* Ag2ZnGa2S5 in Cm: PET-MAD-S 1.6 (machine-learned potential) lowest optical phonon at the zone centre (negative if imaginary) 33.66 cm⁻¹
* ferrocene (C10H10Fe) in P21/c, at 2 GPa: HSE06+D3(BJ) lowest optical phonon at the zone centre (negative if imaginary) 57.79 cm⁻¹
* FePt6Ag in P4/mmm: EAM (force field) lowest optical phonon at the zone centre (negative if imaginary) 76.19 cm⁻¹
* Ti8Co3Cu5 in P4mm: SevenNet-0 (machine-learned potential) lowest optical phonon at the zone centre (negative if imaginary) -30.31 cm⁻¹
* Hf2Zr4CoSn2 in Amm2: r2SCAN lowest optical phonon at the zone centre (negative if imaginary) 75.42 cm⁻¹
* PbGe8C in R3m: MACE-MPA-0 (machine-learned potential) lowest optical phonon at the zone centre (negative if imaginary) 27.96 cm⁻¹
* Ti3Te4 in P63/m: HSE06 lowest optical phonon at the zone centre (negative if imaginary) 63.49 cm⁻¹
* In2S2Te in Immm: SevenNet-l3i5 (machine-learned potential) lowest optical phonon at the zone centre (negative if imaginary) -43.86 cm⁻¹
* KSrCO3F in P-6m2, biaxially strained by -3% in the (0001) plane: PBEsol lowest optical phonon at the zone centre (negative if imaginary) 58.50 cm⁻¹, mean electronic relative permittivity 2.417, long-wavelength refractive index (mean over directions) 1.555, birefringence (extraordinary less ordinary index) -0.126; vs measured: unstrained KSrCO3F (P-6m2): size of the birefringence 0.1049 (at 1064 nm, refractive indices measured at five wavelengths)
* Hf3RhMn2Al3 in P-62m: MACE-MPA-0 (machine-learned potential) (remark: doubtful: it relaxed to a cell whose proportions differ from the given one's by over 8%) lowest optical phonon at the zone centre (negative if imaginary) 74.12 cm⁻¹
* Zr2In in Cmcm: r2SCAN lowest optical phonon at the zone centre (negative if imaginary) 56.63 cm⁻¹
* MnFeSn in Pnma: SevenNet-l3i5 (machine-learned potential) lowest optical phonon at the zone centre (negative if imaginary) 68.94 cm⁻¹
* Ga2SiSe in I-42d: MACE-MPA-0+D3(BJ) (machine-learned potential) lowest optical phonon at the zone centre (negative if imaginary) 51.21 cm⁻¹
* Ni2SnCuIn2 in P-6m2: HSE06 lowest optical phonon at the zone centre (negative if imaginary) -92.97 cm⁻¹
* HfPdMn in I4mm: PBEsol (remark: not the ground state) lowest optical phonon at the zone centre (negative if imaginary) 136.6 cm⁻¹
* Pt3Ni3GeSi2 in I-4m2: MACE-MPA-0 (machine-learned potential) lowest optical phonon at the zone centre (negative if imaginary) 58.57 cm⁻¹